{"formula": "1T-HfS₂", "sg": "#164", "case": "under biaxial strain of -0.5% in the (0001) plane", "xc": "DFT (LDA)", "volume [Å³/atom]": 20.5}
{"formula": "SrLaGaO₄", "sg": "#107", "case": "+2% strain applied along the [110] axis", "xc": "WC", "volume [Å³/atom]": 13.4}
{"formula": "Mg₄Sb₂BrCl", "sg": "#10", "xc": "PET-OMat-S (machine-learned potential)", "remark": "doubtful: the cells may differ in a second way, such as a distortion that only some of them made, so their differences needn't come from the stated change", "volume [Å³/atom]": 32.2}
{"formula": "TaCo₂", "sg": "#227", "case": "under biaxial strain of +0.5% in the (111) plane", "xc": "PET-OMat-S (machine-learned potential)", "volume [Å³/atom]": 12.7, "experiment": "unstrained TaCo2 (Fd-3m): volume = 12.59 Å³/atom (diffraction)"}
{"formula": "Al4AsP3", "sg": "P-43m", "case": "+0.75% biaxial strain in the (111) plane", "xc": "DFT (PBEsol)", "volume [Å³/atom]": 21.3}
{"formula": "wurtzite AgI", "xc": "DFT (PBE)", "volume [Å³/atom]": 36.4, "experiment": "volume = 34.03 Å³/atom (diffraction)"}
{"formula": "NbMo₃S₈", "sg": "#187", "case": "+0.75% strain applied along the [0001] axis", "xc": "DFT (LDA)", "volume [Å³/atom]": 17.2}
{"formula": "2H-CuScO2", "sg": "P63/mmc", "xc": "DFT (PBEsol)", "volume [Å³/atom]": 12.6, "experiment": "volume = 12.79 Å³/atom (250 K, diffraction)"}
{"formula": "WMoO₆", "sg": "#123", "xc": "DFT (r2SCAN)", "volume [Å³/atom]": 13.6}
{"formula": "BiTaS₄", "sg": "#65", "xc": "MACE-MPA-0 (machine-learned potential)", "volume [Å³/atom]": 24.7}
{"formula": "CdHgS₂", "sg": "#156", "case": "+1% strain applied along the [0001] axis", "xc": "DFT (PBEsol)", "volume [Å³/atom]": 25.3}
{"formula": "RhCu", "sg": "#65", "case": "under 3 GPa pressure", "xc": "PET-MAD-S 1.6 (machine-learned potential)", "volume [Å³/atom]": 12.7}
{"formula": "GeSiO₄", "sg": "#173", "case": "P3-type order, 100% pairs of dissimilar atoms", "xc": "SevenNet-0 (machine-learned potential)", "volume [Å³/atom]": 17.0}
{"formula": "ilmenite-type MgGeO₃", "case": "under 2.5 GPa pressure", "xc": "rigid-ion Morse (force field)", "volume [Å³/atom]": 9.8, "experiment": "MgGeO3 (R-3) at ambient pressure: volume = 9.67 Å³/atom (diffraction)"}
{"formula": "zinc-blende SiGe", "sg": "#216", "xc": "GFN1-xTB (tight binding)", "volume [Å³/atom]": 23.1}
{"formula": "ZrTi₃Si₃Ge", "sg": "#6", "case": "under biaxial strain of +0.75% in the (010) plane", "xc": "PET-OMAD-S (machine-learned potential)", "volume [Å³/atom]": 15.7}
{"formula": "HfPtS₄", "sg": "#10", "case": "under biaxial strain of +1% in the (100) plane", "xc": "PET-OMAD-S+D3(BJ) (machine-learned potential)", "volume [Å³/atom]": 18.5}
{"formula": "KMgYN₂", "sg": "#115", "case": "under 1 GPa pressure", "xc": "MACE-MPA-0 (machine-learned potential)", "volume [Å³/atom]": 20.6}
{"formula": "VRuSi", "sg": "#157", "xc": "DFT (PBEsol)", "volume [Å³/atom]": 13.3}
{"formula": "hexagonal ZnTe", "sg": "#186", "case": "under 2 GPa pressure", "xc": "Stillinger-Weber (force field)", "volume [Å³/atom]": 27.4, "experiment": "ZnTe (P63mc) at ambient pressure: volume = 27.59 Å³/atom (diffraction)"}
{"formula": "Ba₃Cr₂MnO₉", "sg": "#5", "xc": "PBE+U", "volume [Å³/atom]": 13.6}
{"formula": "CaF2-type CoSi₂", "case": "+0.5% strain applied along the [111] axis", "xc": "GFN1-xTB (tight binding)", "volume [Å³/atom]": 13.7, "experiment": "unstrained CoSi2 (Fm-3m): volume = 12.87 Å³/atom (diffraction)"}
{"formula": "Pt₁₀HgPbSi₂", "sg": "#47", "case": "under biaxial strain of -1.5% in the (100) plane", "xc": "DFT (PBEsol)", "volume [Å³/atom]": 15.8}
{"formula": "Sn₃N₄", "sg": "#159", "xc": "DFT (PBEsol)", "volume [Å³/atom]": 16.9}
{"formula": "Ru₅Ni₃Ag₂", "sg": "#65", "xc": "PET-OMat-S (machine-learned potential)", "volume [Å³/atom]": 13.6}
{"formula": "Zn₂SSe", "sg": "#156", "case": "under biaxial strain of -1.5% in the (0001) plane", "xc": "PET-OMat-S (machine-learned potential)", "volume [Å³/atom]": 21.4}
{"formula": "Pd₅InAs", "sg": "#123", "case": "under biaxial strain of +1% in the (001) plane", "xc": "MACE-MPA-0 (machine-learned potential)", "volume [Å³/atom]": 16.8}
{"formula": "Pb₂SbBr", "sg": "#123", "xc": "DFT (PBE)", "volume [Å³/atom]": 33.8}
{"formula": "BiIn₃O₆", "sg": "#146", "case": "under biaxial strain of +1% in the (0001) plane", "xc": "MACE-MPA-0 (machine-learned potential)", "volume [Å³/atom]": 14.2}
{"formula": "HCoO₂", "sg": "#63", "xc": "DFT (PBEsol)", "volume [Å³/atom]": 7.5, "experiment": "HCoO2 (P63/mmc): volume = 7.77 Å³/atom (diffraction)"}
{"formula": "InAlPAs", "sg": "#25", "xc": "DFT (PBEsol)", "volume [Å³/atom]": 24.0}
{"formula": "CaCu₅", "sg": "#191", "case": "under biaxial strain of -0.5% in the (11-20) plane", "xc": "PET-OMat-S (machine-learned potential)", "volume [Å³/atom]": 15.1}